formula & symmetry & method & formation energy [eV per atom] & experiment \\
\hline
intermetallic AgAu$_7$ & Fm-3m & DFT-r2SCAN & -0.03 & - \\
CsPO2S & P-1 & r2SCAN+rVV10 & -1.93 & - \\
PtIrTe3 & R-3m & vdW-DF3-opt2 & -0.27 & - \\
SrSCl & C2/m & r2SCAN+U & -2.13 & - \\
Ag$_2$HgSiSe$_4$ & Pmn2$_1$ & r2SCANh & -0.37 & - \\
intermetallic Li$_3$Mg$_2$Sn$_3$ & C2/m & r2SCAN+rVV10 & -0.24 & - \\
scandium bismuth selenide (Sc$_5$Bi$_4$Se) & C2/m & DFT-r2SCAN & -1.01 & - \\
B20-type RhGe & - & DFT-r2SCAN & -0.49 & RhGe (Pnma): formation enthalpy -110 kJ/mol, or -0.59 eV per atom (by direct synthesis calorimetry) \\
calcium beryllium oxide (CaBeO$_2$) & I-42d & DFT-r2SCAN & -2.91 & - \\
potassium calcium chloride (K$_3$Ca$_2$Cl$_7$) & Cmc2$_1$ & DFT-r2SCAN & -2.51 & - \\
ytterbium sulfide (YbS$_2$) & Fddd & r2SCAN+D4 & -1.69 & - \\
intermetallic ScGa$_2$ & Cmmm & DFT-r2SCAN & -0.57 & - \\